{"compound": "stannite-type CdCu2SnTe4", "system": "Co substituting for Cu, 1 out of 8", "method": "r²SCAN", "remark": "doubtful: the run may have ended in a false, metastable or unconverged electronic or spin state", "cell parameter a [Å]": 6.267, "c-axis lattice parameter [Å]": 12.40, "avg. dopant–NN distance (4 neighbors) [Å]": 2.588, "ΔV_atom/V_atom [%]": 0.646}
{"compound": "UB2O6", "space_group": "C2", "method": "r2SCAN+D3(BJ)", "cell parameter a [Å]": 10.30, "lattice parameter b [Å]": 4.180, "c-axis lattice parameter [Å]": 5.595, "crystallographic density D_x [g cm⁻³]": 5.177, "mean NN distance [Å]": 1.486, "lattice parameter β (conventional cell) [degrees]": 108.8, "lab value": "a = 10.461, b = 4.186, c = 5.625 Å (296 K, X-ray diffraction, on the paper's own axes); UB2O6 (C2/c): density = 5.1 g/cm³ (calculated from X-ray cell, X-ray diffraction)"}